Computed values

BiCdSbF$_{8}$ (space group Cm) by LAK (remark: doubtful: it includes the strain energy of another functional's geometry) → enthalpy of formation -2.66 eV/atom
yttrium indium sulfide (Y$_{2}$InS) (space group R$\bar{3}$m), same cell size and shape as Sc$_{2}$InS by optB88-vdW → N(E) within ~0.2 eV of E$_{F}$ 0.480 states/eV per atom
Cu$_{2}$GeSSe$_{2}$ (space group Cmc2$_{1}$), -1.2% biaxial strain parallel to (010) by r²SCAN → E$_{strain}$ 2.465 meV/atom, half-trace of the in-plane stress tensor (compression negative) -1.627 GPa
BaSr2Tl3Sn3H3 (space group R3) by r²SCAN → V/N 26.2 Å³/atom
Ti2GaN (space group R-3m), at 20 GPa by r²SCAN → ΔV/V$_{0}$ -9.211 %
intermetallic Ag$_{2}$Cu$_{5}$Al (space group I4/mmm) by HSE12s → theoretical E$_{g}$ 0.00 eV
intermetallic Fe$_{4}$Al$_{3}$ (space group I4/mmm) by LDA (remark: doubtful: it includes the strain energy of another functional's geometry) → enthalpy of formation -0.20 eV/atom
In4Te3 (space group R-3m) by PET-MAD-S 1.6 (machine-learned potential) → enthalpy of formation -0.36 eV/atom; vs observed: In4Te3 (Pnnm): formation enthalpy = -235.5 kJ/mol (powder, 298.15 K, bomb calorimetry of the reaction with Te to InTe)
intermetallic Ru$_{7}$Rh (space group Fm$\bar{3}$m) by r²SCAN → mass density 12.41 g/cm³, mean nearest-neighbor separation 2.677 Å, lattice parameter a 7.570 Å, average distance from the Ru site to its 12 nearest neighbors 2.677 Å
intermetallic Sc$_{3}$AgGa$_{5}$ (space group P$\bar{6}$2m) by r²SCAN → V/N 17.8 Å³/atom
intermetallic Sc$_{3}$RuAg$_{2}$ (space group P4/mmm), -1% uniaxial deformation along [001] by PET-OMat-S (machine-learned potential) → V/N 19.0 Å³/atom
Sn5S2Se2Te (space group R3m), on the lattice of Ge5S2Se2Te by TM → N(E) within ~0.2 eV of E$_{F}$ 0.186 states/eV per atom